DD-r²SCANH run on Na2Ba2UO2S4 [P-1, No. 2], (001) in-plane biaxial strain of +3% finished: calculated band-gap energy = 3.23 eV
DFT-PBEsol run on BaSrMgS2I2 [Cmmm, No. 65] finished: calculated band-gap energy = 2.25 eV
DFT-HSE06 run on MgGa2Te4 [I422, No. 97] finished: calculated band-gap energy = 0.17 eV
DFT-HSE06 run on MnFe4Pt3Pd4 [Pmmm, No. 47], lattice fixed to that of MnFe4Pt3Ni4 finished: calculated band-gap energy = 0.00 eV
RS-DDH run on wurtzite-derived Mg2PN3, +2.4% axial strain along [010] at fixed cross-section finished: calculated band-gap energy = 5.47 eV; vs measured: unstrained Mg2PN3 (Cmc21): band gap = 5.0 eV (powder, diffuse reflectance)
DFT-HSE06 run on CoNiInSb [Pmma, No. 51], (100) in-plane biaxial strain of +1.5% finished: calculated band-gap energy = 0.00 eV
DFT-HSE06 run on C4MnNS5 [C2/c, No. 15], at p = 4 GPa finished: calculated band-gap energy = 1.52 eV
DFT-HSE06 run on LaPd4Al3 [C2/m, No. 12], (0001) biaxial strain, ε_∥ = +2%, ε_⊥ = 0 finished: calculated band-gap energy = 0.00 eV
DFT-PBEsol run on FeSi-type CrSi, (110) in-plane biaxial strain of -1.5% finished: calculated band-gap energy = 0.00 eV; vs measured: unstrained CrSi (P213): band gap = 0 eV (metallic, no gap)
DFT-HSE06 run on corundum-type Ga2O3 finished: calculated band-gap energy = 4.61 eV; vs measured: band gap = 5.1 eV (α, corundum)
HSE06@PBE run on Hf2N2O [C2/m, No. 12], (001) in-plane biaxial strain of +1% finished: calculated band-gap energy = 3.24 eV
DFT-r2SCAN run on ScYSe3 [P2_1/m, No. 11], lattice fixed to that of ScBiSe3 finished: calculated band-gap energy = 1.44 eV